DFT results

| formula | symmetry | experiment | functional | calculated band gap [eV] |
|---|---|---|---|---|
| Li<sub>5</sub>MgSe | P4/mmm | - | r2SCAN meta-GGA | 0.00 |
| rubidium sodium bismuth bromide (Rb₂NaBiBr₆) | Fm3̄m, no. 225 | - | DD-r2SCANH with spin-orbit coupling | 4.33 |
| WRu<sub>3</sub>B<sub>8</sub> | Pmm2 | - | r2SCAN meta-GGA | 0.00 |
| GeIBr | Pnma | - | r2SCAN+rVV10 | 2.59 |
| enargite Cu<sub>3</sub>AsS<sub>4</sub> | - | band gap 1.24 eV | HSE06 hybrid DFT | 0.94 |
| ordered W<sub>0.5</sub>Mo<sub>0.5</sub>Te<sub>2</sub> | P-6m2 | - | rev-vdW-DF2 | 0.75 |
| Li<sub>3</sub>WO<sub>3</sub>N | I-43m | - | HSE06 hybrid DFT | 3.05 |
| Li<sub>2</sub>TcCl<sub>6</sub> | P-31m | - | r2SCANh | 2.62 |
| Ni<sub>8</sub>Ga<sub>9</sub> | P-3m1 | - | r2SCAN meta-GGA | 0.00 |
| NaAlSi<sub>2</sub> | I-42d | - | r2SCAN meta-GGA | 0.53 |
| lithium hydride (LiH) | P6<sub>3</sub>/mmc | - | r2SCAN meta-GGA | 2.34 |
| SrPdCuAs<sub>2</sub> | I-4m2 | - | r2SCAN meta-GGA | 0.00 |
| Na<sub>2</sub>PdS<sub>2</sub> | Immm | - | HSE06 hybrid DFT | 1.62 |
| CdCl2-type CdBr2 | R-3m | band gap 4.47 eV | HSE06 hybrid DFT | 4.02 |
| PSeCl | P2<sub>1</sub>/c | - | an optimally tuned hybrid with spin-orbit coupling | 3.55 |
| Mg<sub>4</sub>ScPS<sub>4</sub> | Cm | - | HSE06 hybrid DFT | 1.09 |